Compound & Space group & Case & Functional & Remark & Result & experiment \\
\hline
ε-FeSi & P213 & - & LDA & - & mean atomic volume 11 Å³ per atom & - \\
Si3As4 & I-43d & - & WC & doubtful & density of electronic states g(E) within roughly 0.4 eV on either side of the Fermi level 0.289 states/eV per atom & - \\
FeHf2O5 & Cmcm & - & r2SCAN & - & highest spin magnetic moment among all atomic sites 3.650 μ_B & - \\
ScIn2GaN4 & Cmmm & - & PBE+rVV10L & - & computed band gap E_g 0.5 eV & - \\
CsGaS2-mC16 & C2/c & biaxial ε_∥ = +2.4%, (001) plane & HSE06@PBE & - & computed minimum direct band gap 3.957 eV & - \\
Sc2Ge2Te5 & P-3m1 & under biaxial strain of +1% in the (11-20) plane, other dimensions fixed & r2SCAN+rVV10 & - & average nearest-neighbor distance ⟨d_NN⟩ 2.915 angstrom; shortest Sc–X distance (X in the first shell) 2.845 angstrom; distance from scandium to the furthest atom in its first coordination sphere 3.103 angstrom & - \\
WVS4 & P-6m2 & - & PBE+D3(BJ) & - & mean atomic volume 17 Å³ per atom & - \\
aluminium phosphide & R-3m & - & LDA & doubtful & harmonic average of the effective mass of holes over crystal directions 0.308 m0 & - \\
lanthanum scandate & P2/m & - & PBE & - & computed band gap E_g 2.8 eV & LaScO3 (Pnma): band gap 6.0 eV (onset of optical conductivity) \\
TaVN2 & P-6 & at 6 GPa & PBEsol & - & mean atomic volume 10 Å³ per atom & - \\
CuMnO2 & C2/m & +0.75% axial strain in the [010] direction & SevenNet-l3i5 (machine-learned potential) & - & mean atomic volume 12 Å³ per atom & unstrained CuMnO2 (C2/m): volume 11.38 Å³/atom (diffraction) \\
Ge2BiSbSe5 & R3m & +0.5% biaxial strain in the (0001) plane & rev-vdW-DF2 & - & relative change in the (0001) interplanar spacing -0.403 % & - \\
Ga3AlP4 & Cm & - & rVV10 & - & harmonic average of the effective mass of holes over crystal directions 0.219 m0 & - \\
MoSi2-type Hf2Cu & I4/mmm & - & LAK & - & formation enthalpy -0.1 eV per atom & - \\
Cs2TiCl6 & Fm-3m & on the lattice of Cs2ZrCl6 & HSE06 & - & computed band gap E_g 3.6 eV & Cs2TiCl6 (Fm-3m): optical gap 2.54 eV (film, optical absorption onset) \\
SiGe & P3m1 & +0.75% biaxial strain in the (0001) plane & Tersoff (force field) & - & min. optical phonon freq. at Γ (imag. as negative) 99.33 cm^-1 & - \\
Cd6S3Se2Te & Cm & - & PBE+D4 & - & harmonic average of the effective mass of holes over crystal directions 0.253 m0 & - \\
BVO4 & Cmmm & at p = 15 GPa & PBEsol & - & mean atomic volume 7 Å³ per atom & - \\
IrPt2NiGe2 & P-4m2 & - & SevenNet-l3i5 (machine-learned potential) & without LO-TO splitting & highest-frequency Γ mode without LO–TO splitting 264 cm^-1 & - \\
Sn & Pm-3m & - & PBE & - & density of electronic states g(E) within roughly 0.4 eV on either side of the Fermi level 0.588 states/eV per atom; maximum zone-centre phonon frequency ω_max of the modelled cell 109.0 cm^-1 & - \\
CSi2O6 & C2 & - & RPBE & - & harmonic average of the effective mass of holes over crystal directions 2.784 m0 & - \\
HfSi2O6 & C222 & - & PBE & - & electron band mass 0.58 m0 & - \\
TlO4Cl & F-43m & +2.25% biaxial strain in the (110) plane, other dimensions held & r2SCAN & doubtful & harmonic average of the effective mass of holes over crystal directions 3.721 m0 & - \\
nickel monoaluminide & C2/m & under biaxial strain of +2% in the (010) plane, other dimensions fixed & r2SCAN & - & density of electronic states g(E) within roughly 0.2 eV on either side of the Fermi level 0.508 states/eV per atom; mean in-plane stress (negative in compression) 6.760 GPa & - \\
Y2V2AlSb & Amm2 & - & SevenNet-l3i5 (machine-learned potential) & not the ground state & polycrystalline shear modulus in the Voigt-Reuss-Hill approximation 40.48 GPa; Hill-averaged Young's modulus 103.7 GPa; VRH Poisson's ratio 0.281; longitudinal wave speed c_L in a polycrystal 4.965 km s⁻¹; isotropic aggregate V_S 2.742 km s⁻¹; θ_D from the mean sound velocity 324.5 K & - \\
phenacite-type germanium(IV) nitride & - & biaxial ε_∥ = +1%, (0001) plane & r2SCAN+D3(BJ) & doubtful & harmonic average of the effective mass of holes over crystal directions 3.804 m0 & - \\
Cu6GaSn & Pmm2 & - & PBEsol & - & mean atomic volume 13 Å³ per atom & - \\
titanium mononitride & Fm-3m & in the HfN lattice & r2SCAN & - & density of electronic states g(E) within roughly 0.2 eV on either side of the Fermi level 0.556 states/eV per atom; mean magnitude of the group velocity on the Fermi surface 5.720 10⁵ m/s & - \\
LiInW2O8 & C2/c & +3% shear strain between [100] and [010] & PBEsol & - & computed band gap E_g 3.1 eV & - \\
collapsed tetragonal Ca122 & - & - & AM05 & - & mean atomic volume 16 Å³ per atom & - \\
La2CuP2Se & P-6m2 & - & PBEsol & - & formation enthalpy -0.8 eV per atom & - \\
LiTl2InF6 & Fm-3m & +2% axial strain in the [001] direction & vdW-DF2 & - & computed band gap E_g 3.9 eV & - \\